Calculated properties

Cr3B4 (Immm) by BLYP => average volume per atom 8.2 A^3/atom [expt.: volume = 8.20 Å³/atom (diffraction)]
brunogeierite (iron(II) orthogermanate) by MS2 => enthalpy of formation -1.43 eV atom⁻¹